compound  symmetry  system  method  remark  result  observed
SrZnSb₂  P4/nmm  -  r²SCAN  -  lattice constant a 4.396 Å; lattice constant c 11.59 Å  -
Pb₆S₂Se₃Te  C2/m  -  r²SCAN  -  lattice constant a 19.03 Å; lattice constant b 4.366 Å; lattice constant c 8.741 Å; β of the conventional cell 103.3 °  -
NaBH₃  P1̄  -  r²SCAN  -  lattice constant a 4.439 Å; lattice constant b 4.794 Å; lattice constant c 5.489 Å  -
Cu2HgSiSTe3  Cm  Bi substituting for Hg, 1 in 4  r²SCAN  -  lattice constant a 8.734 Å; lattice constant b 8.558 Å; lattice constant c 6.997 Å; mean distance from the doped site to its 4 nearest neighbours 2.966 Å; change in volume per atom 1.590 %  -
Cu₃Sn  I4/mmm  Li(Cu) (site 2 of 2), 1/24 substitution  r²SCAN  -  lattice constant a 3.894 Å; lattice constant c 7.424 Å; mean distance from the doped site to its 12 nearest neighbours 2.733 Å; change in volume per atom 0.366 %  -
orthorhombic SnSe  Pnma  -  rev-vdW-DF2  -  lattice constant a 11.66 Å; lattice constant b 4.205 Å; lattice constant c 4.431 Å; density 6.042 g/cm³; mean distance to the nearest neighbour 2.775 Å; mean distance from Sn to its 3 nearest neighbours 2.817 Å  a = 11.502, b = 4.153, c = 4.443 Å (alpha-SnSe, GeS type, orthorhombic Pnma, Pnma setting, powder x-ray diffraction, on the paper's own axes), density 6.18 g/cm³ (orthorhombic)
MgHfRh4Zn2  P4/mmm  -  PBEsol  -  lattice constant a 4.320 Å; lattice constant c 6.130 Å  -
PtNiAl₃  P3m1  -  r²SCAN  -  lattice constant a 4.116 Å; lattice constant c 5.033 Å; density 7.527 g/cm³; mean distance to the nearest neighbour 2.469 Å; shortest distance between two atoms 2.443 Å  -
Cu2SiS3  Cm  As substituting for S (next to 3 Cu and 1 Si), 1 in 18  r²SCAN  -  lattice constant a 6.362 Å; lattice constant b 10.94 Å; lattice constant c 6.075 Å; mean distance from the doped site to its 4 nearest neighbours 2.314 Å; change in volume per atom 1.007 %  -
ordered Ge₀.₁₈₇₅Si₀.₈₁₂₅  P1  -  r²SCAN  -  lattice constant a 5.482 Å; lattice constant b 6.711 Å; lattice constant c 10.26 Å  -
Zr₃Ti₃GeSi₂  P31m  Hf(Ti), 1/9 substitution  r²SCAN  -  lattice constant a 7.103 Å; lattice constant c 3.702 Å; mean distance from the doped site to its 12 nearest neighbours 2.978 Å; change in volume per atom 1.098 %  -
Sc₂Rh₄Pt₂B  I4/mmm  C(B), 1/4 substitution  r²SCAN  -  lattice constant a 5.691 Å; lattice constant c 7.958 Å; mean distance from the doped site to its 6 nearest neighbours 2.037 Å; change in volume per atom -0.183 %  -
Sn4GeSi3  R3m  -  PBEsol  -  lattice constant a 4.217 Å; lattice constant c 42.30 Å  -
CoAlGe  P4/nmm  -  r²SCAN  -  lattice constant a 3.924 Å; lattice constant c 5.482 Å; density 6.239 g/cm³; mean distance to the nearest neighbour 2.450 Å; shortest distance between two atoms 2.441 Å  -
InAl3N2P2  Pm  Sn substituting for In, 1 in 4  r²SCAN  -  lattice constant a 5.925 Å; lattice constant b 3.488 Å; lattice constant c 6.186 Å; mean distance from the doped site to its 4 nearest neighbours 2.356 Å; change in volume per atom 0.254 %  -
Mg₂MnRh₃  P4/mmm  Cd(Mg), 1/8 substitution  r²SCAN  -  lattice constant a 3.072 Å; lattice constant c 9.273 Å; mean distance from the doped site to its 14 nearest neighbours 2.881 Å; change in volume per atom 0.986 %  -
CaZn₂TeO₆  R3  Cu(Zn) (site 1 of 2), 1/8 substitution  r²SCAN  -  lattice constant a 5.306 Å; lattice constant c 14.43 Å; mean distance from the doped site to its 3 nearest neighbours 2.000 Å; change in volume per atom -0.058 %  -
YCu₂O₄  I4₁/a  -  r²SCAN  -  lattice constant a 5.638 Å; lattice constant c 9.570 Å; density 6.113 g/cm³; mean distance to the nearest neighbour 1.949 Å; mean distance from Y to its 8 nearest neighbours 2.375 Å  -
AgCu  P21/m  -  r²SCAN  -  lattice constant a 6.826 Å; lattice constant b 2.807 Å; lattice constant c 6.914 Å; density 9.845 g/cm³; mean distance to the nearest neighbour 2.580 Å; β of the conventional cell 119.2 °  AgCu (amorphous): density 9.75 g/cm³ (metallic glass)
MnGaGe  P4/nmm  Si(Ge), 1/8 substitution  r²SCAN  doubtful: the cells may be in different spin or electronic states, so their differences needn't come from the stated change  lattice constant a 3.909 Å; lattice constant c 5.886 Å; mean distance from the doped site to its 9 nearest neighbours 2.603 Å; change in volume per atom -6.327 %  -
ZrSnS₄  Pmn2₁  Mo(Sn), 1/4 substitution  r²SCAN+rVV10  -  lattice constant a 3.667 Å; lattice constant b 6.384 Å; lattice constant c 11.79 Å; mean distance from the doped site to its 6 nearest neighbours 2.493 Å; change in volume per atom -1.112 %  -
K3BAs2  C2/c  P substituting for As, 1 in 8  HSE06  -  lattice constant a 9.692 Å; lattice constant b 9.104 Å; lattice constant c 9.108 Å; mean distance from the doped site to its nearest neighbour 1.763 Å; change in volume per atom -0.850 %  -
La₂AgIr₃Ge₄  C222  Mn(Ir) (4-fold site), 1/9 substitution  r²SCAN  -  lattice constant a 6.166 Å; lattice constant b 6.179 Å; lattice constant c 10.23 Å; mean distance from the doped site to its 4 nearest neighbours 2.712 Å; change in volume per atom 1.014 %  -
GaAl₂As₂Sb  P1  Zn(Ga) (next to 3 As and 1 Sb), 1/4 substitution  r²SCAN  -  lattice constant a 4.106 Å; lattice constant b 7.085 Å; lattice constant c 10.99 Å; mean distance from the doped site to its 4 nearest neighbours 2.509 Å; change in volume per atom -0.584 %  -
Co7NiCu4  P3m1  Pd substituting for Co (site 4 of 7), 14.3% Pd  r²SCAN  -  lattice constant a 2.524 Å; lattice constant c 24.75 Å; mean distance from the doped site to its 12 nearest neighbours 2.594 Å; change in volume per atom 4.349 %  -
La₃NbO₇  C222₁  Sr(La) (6-fold site), 16.7% Sr doping  r²SCAN  -  lattice constant a 7.817 Å; lattice constant b 11.02 Å; lattice constant c 7.852 Å; mean distance from the doped site to its 6 nearest neighbours 2.611 Å; change in volume per atom 0.588 %  -
HfZn₃Ga₃  R3̄m  Cd(Ga), 1/12 substitution  r²SCAN  -  lattice constant a 5.563 Å; lattice constant c 14.14 Å; mean distance from the doped site to its 10 nearest neighbours 2.851 Å; change in volume per atom 1.498 %  -
ScAuIn  P-62m  -  r²SCAN  -  lattice constant a 7.640 Å; lattice constant c 3.632 Å; density 9.678 g/cm³; mean distance to the nearest neighbour 2.845 Å; shortest distance between two atoms 2.775 Å  -
BaRu₂AsP  I4mm  -  r²SCAN  -  lattice constant a 4.089 Å; lattice constant c 12.37 Å  -
ordered Mg₀.₂₅Zn₀.₇₅S₀.₇₅Te₀.₂₅  Pm  Li(Zn) (site 3 of 3), 16.7% Li doping  r²SCAN  -  lattice constant a 6.655 Å; lattice constant b 3.787 Å; lattice constant c 7.058 Å; mean distance from the doped site to its 4 nearest neighbours 2.516 Å; change in volume per atom -1.187 %  -
Hg2Zn2SeTe3  Pm  P substituting for Se (site 1 of 2), 1 in 4  r²SCAN  -  lattice constant a 7.633 Å; lattice constant b 4.328 Å; lattice constant c 14.70 Å; mean distance from the doped site to its 4 nearest neighbours 2.405 Å; change in volume per atom -1.483 %  -
La3BiO  R-3m  H substituting for O, 1 in 9  r²SCAN  -  lattice constant a 7.177 Å; lattice constant c 8.822 Å; mean distance from the doped site to its 6 nearest neighbours 2.559 Å; change in volume per atom 0.555 %  -